Computed values

Ti₂TaAu [Ama2]
functional: BEEF-vdW
remark: doubtful: the average over energy may be far from the value at the Fermi level itself, and can even change the other way
DOS within ~0.2 eV of E_F: 0.756 states/eV per atom

Zn₄NiAu [P4/mmm]
functional: MACE-MPA-0 (machine-learned potential)
remark: without LO-TO splitting
highest phonon wavenumber at q = 0 (without LO–TO splitting): 193 cm⁻¹

Nb₂N (niobium subnitride) [R-3m], pressurized to 8 GPa
functional: PBEsol
DOS within ~0.2 eV of E_F: 0.670 states/eV per atom
average band velocity magnitude at E_F: 4.423 10⁵ m/s

Hg₂Cd₂SeTe₃ [Fmm2]
functional: optPBE-vdW
K_0: 36 GPa

ZrTiRh [P4/nmm]
functional: HSE06
remark: without LO-TO splitting
highest phonon wavenumber at q = 0 (without LO–TO splitting): 328 cm⁻¹

CdSn₂Se₂Te [P3m1], biaxial ε_∥ = +1.5%, (0001) plane
functional: r2SCAN
energy difference ΔE with respect to the unstrained lattice: 2.895 meV per atom
mean in-plane stress (negative in compression): 1.122 GPa

Ti₄C₅ [I4/m]
functional: MS-B86bl
DOS within ~0.2 eV of E_F: 0.350 states/eV per atom

Sc2RuNi [P4/mmm]
functional: vdW-DF3-opt1
remark: doubtful
average band velocity magnitude at E_F: 3.840 10⁵ m/s

beta-SrCN2 [R-3m]
functional: BEEF-vdW
theoretical energy band gap: 3.23 eV

Pd₂AuIn₃ [P-3m1]
functional: r2SCAN
atomic volume: 18.3 Å3/atom

ScRhPt2 [P4/mmm], +2% uniaxial strain along [100], other dimensions held
functional: HSE06
DOS within ~0.2 eV of E_F: 0.624 states/eV per atom
average band velocity magnitude at E_F: 5.460 10⁵ m/s
energy difference ΔE with respect to the unstrained lattice: 6.137 meV per atom
uniaxial normal stress (compression negative): 6.234 GPa

CdBe₃SeTe₃ [Amm2]
functional: PET-OMat-S+D3(BJ) (machine-learned potential)
lowest optical-branch frequency at the BZ center (negative for an imaginary mode): 43.43 cm⁻¹

MgSc₂O [R3m]
functional: r2SCAN
atomic volume: 17.4 Å3/atom

brookite (titanium(IV) oxide), uniaxial strain ∥ [001]: +0.8%
functional: PET-OMat-S+D3(BJ) (machine-learned potential)
energy difference ΔE with respect to the unstrained lattice: 0.397 meV per atom
uniaxial normal stress (compression negative): 1.569 GPa

RbCd₅ [P6/mmm], in the unit cell of RbAu₅
functional: BEEF-vdW
DOS within ~0.2 eV of E_F: 0.432 states/eV per atom

LaNiB2 [Amm2]
functional: r2SCAN
transverse acoustic velocity v_T in polycrystalline form: 2.936 km/s
Debye characteristic temperature from elastic data: 392.5 K

ordered BeTe₀.₅Se₀.₅ [Cmmm]
functional: r2SCAN
hole effective mass (harmonic mean over directions): 0.473 m0
maximum zone-centre phonon frequency ω_max of the modelled cell: 539.0 cm⁻¹
energy relative to the composition-weighted average of BeSe and BeTe in their P42/mnm forms: 22.16 meV per atom

K₅AuO₂Te [P4/mmm]
functional: HSE06
theoretical energy band gap: 2.47 eV

CrFe₂Pd₂ [I4/mmm], pressurized to 4.5 GPa
functional: r2SCAN
remark: doubtful
atomic volume: 13.3 Å3/atom

CsTiO₆Cl [P312], biaxial ε_∥ = -1.2%, (0001) plane
functional: r2SCAN
lattice parameter along the a axis: 4.839 Å
lattice constant c: 6.728 Å
density: 3.800 g/cm3
average nearest-neighbor distance: 1.848 Å
distance from chlorine to the closest atom in its first coordination shell: 1.667 Å
maximum first-shell Cl–neighbour separation r_max: 1.667 Å

ZrTa₂NbB₄ [Pmm2]
functional: HISS+SOC
theoretical energy band gap: 0.00 eV

monoclinic lanthanum orthoniobate, uniaxial strain ∥ [001]: +0.8%
functional: r2SCAN
atomic volume: 14.0 Å3/atom
measured: unstrained LaNbO4 (C2/c): volume = 13.85 Å³/atom (diffraction)

MgZn5Te6 [P3m1]
functional: HSE06
theoretical min. direct gap: 2.254 eV

YMg₅ [P6/mmm]
functional: r2SCAN
density: 2.329 g/cm3
average nearest-neighbor distance: 3.057 Å
lattice parameter along the a axis: 5.950 Å
lattice constant c: 4.894 Å
mean distance between the Mg site and its first-shell neighbors: 2.985 Å

Ca₂P [I4₁/amd]
functional: r2SCAN+SOC
theoretical energy band gap: 0.00 eV

La₂Au [Immm]
functional: MACE-MPA-0 (machine-learned potential)
atomic volume: 33.4 Å3/atom

YSc₂InN [P4/mmm], uniaxial strain ∥ [110]: -0.75%
functional: r2SCAN
DOS within ~0.2 eV of E_F: 0.471 states/eV per atom
energy difference ΔE with respect to the unstrained lattice: 0.738 meV per atom
uniaxial normal stress (compression negative): -1.672 GPa

HfSn₂S₄Se₂ [P-3m1]
functional: rVV10
electron effective mass m*: 0.44 m0

beta-tellurium(VI) oxide, pressurized to 2 GPa
functional: LDA
theoretical energy band gap: 1.73 eV
measured: TeO3 (VF3-type rhombohedral (phase I, beta-TeO3), R-3c) at ambient pressure: band gap = 3.25 eV (powder)

Fe₂CoIr₆ [P-31m], +4.5% biaxial strain parallel to (0001), zero out-of-plane strain
functional: r2SCAN
DOS within ~0.2 eV of E_F: 0.884 states/eV per atom
spin polarization near E_F: -0.48 %
highest spin moment of any atom: 3.299 μB
energy difference ΔE with respect to the unstrained lattice: 110.3 meV per atom
mean in-plane stress (negative in compression): 25.41 GPa

Ta₂Nb₃W [Cmmm]
functional: revTPSS
remark: doubtful: it includes the strain energy of another functional's geometry
energy relative to the composition-weighted average of Nb₅W and Ta₅W in their Cmmm forms: 0.070 meV per atom

RbAu3Si [R3m]
functional: HISS
atomic volume: 23.4 Å3/atom